First-principles data

Ta₂O₅ (Cm, no. 8) was studied in r²SCAN, where its mean distance from Ta to its 5 nearest neighbours equals 1.980 Å.
hexagonal Ce₂O₃(0001) (5.9 Å thin film) was studied in revPBE, where its density of states within about 0.2 eV of the Fermi level equals 2.192 states/eV per atom, its spin polarisation near the Fermi level equals 99.57 % and its largest spin moment on one atom equals 0.857 μB.
A (110) surface slab of TaB (~11 Å thick) was studied in PBEsol, where its work function equals 4.5 eV.
Within PBE, a neutral native magnesium interstitial in Mg₂Zn₂S₃Se (P3m1, no. 156) (32-atom host supercell, chemical potentials taken from the elemental phases) (remark: doubtful: it includes the strain energy of another functional's geometry) is found to have a defect formation energy of 1.7 eV.
InAlAsSb (P3m1, no. 156) was studied in PBEsol, where its volume equals 29 Å³/atom.
B1 CdO(110) (10.1 Å thin film) was studied in PBE, where its work function equals 4.9 eV.
The (11-20) surface of 4H-ZnS (P63mc) (3.8 Å film) was studied in RPBE, where its ionization energy equals 6.2 eV. When ZnS (phase not stated) is measured, the ionisation energy is 7.5 eV.
In₆P₄SbAs (P2, no. 3) was studied in r²SCAN, where its lattice constant a equals 6.050 Å, its lattice constant b equals 6.052 Å and its lattice constant c equals 9.547 Å.
Within WC, LiCuClBr (P3m1, no. 156) (remark: doubtful) is found to have a hole mass (harmonic mean over directions) of 1.180 m_e.
Within PBEsol, YCo₂Ge₂(100) (I4/mmm, no. 139) (3.9 Å thin film) is found to have a surface energy of 1.8 J/m2.
CdZnO₂(112̄0) (P3m1, no. 156) (10.1 Å thin film) was studied in LDA, where its electron affinity equals 5.2 eV.
Fe₂CoNi(110) (P4/mmm, no. 123) (4.0 Å thin film) was studied in r²SCAN (remark: doubtful: the cells may differ in a second way, such as a distortion that only some of them made, so their differences needn't come from the stated change), where its net moment equals 2.1 μB/atom.
Within PBEsol, an yttrium substitutional on scandium (site 3 of 3) in Sc₃InGaN₅ (Cm, no. 8) (1 out of 9) is found to have a substitution energy of 0.7 eV.
The (110) surface of CuInTe2 (I-42d) (4.4 Å film) was studied in PBEsol, where its surface energy equals 0.3 J/m2.
Within LDA, a germanium substitutional on aluminum (next to 4 P) in Al₃P₂As (I4̄m2, no. 119) (1 out of 15) is found to have a lattice constant a of 3.885 Å, a lattice constant c of 16.53 Å, a mean distance from the doped site to its 4 nearest neighbours of 2.380 Å and a change in volume per atom of -0.146 %.
The (11-20) surface of SrAgAs (P63/mmc) (4.4 Å film) was studied in r²SCAN, where its ionization energy equals 3.8 eV.
The (111) surface of Ni3Si (Pm-3m) (4.0 Å film) was studied in PBE, where its density of states within about 0.2 eV of the Fermi level equals 1.139 states/eV per atom.
MoPAs(010) (Cmc2₁, no. 36) (11.6 Å thin film) was studied in LDA, where its work function equals 4.9 eV.
Within PET-MAD-S 1.6 (machine-learned potential), trigonal Te (P3₂21, no. 154) (remark: doubtful: it relaxed to a cell whose proportions differ from the given one's by over 8%) is found to have a volume of 36 Å³/atom. In the lab, it shows a volume of 34.00 Å³/atom (diffraction).
A neutral Fe vacancy in hexagonal FeTe (P63/mmc) (32-atom cell) was studied in PBE, where its density of states within about 0.4 eV of the Fermi level equals 0.971 states/eV per atom, its spin polarisation near the Fermi level equals -33.03 %, its net spin moment of the cell equals 27.96 μB and its largest spin moment on one atom equals 2.219 μB.
A neutral oxygen monovacancy (site 2 of 4) in mullite-type Bi₂Al₄O₉ (30-atom host supercell, chemical potentials taken from the elemental phases) was studied in LDA (remark: doubtful: it includes the strain energy of another functional's geometry), where its defect formation energy equals 7.2 eV.
Within PBEsol, Mg2Pt2TiMnO8 (C2/m) is found to have a net moment of 0.3 μB/atom.
Within PBEsol, Fe₃Co₂(001) (I4/mmm, no. 139) (21.1 Å thin film) is found to have a net moment of 2.3 μB/atom.
C15 CaIr₂ (Fd3̄m, no. 227) was studied in RPBE, where its density of states within about 0.4 eV of the Fermi level equals 0.874 states/eV per atom.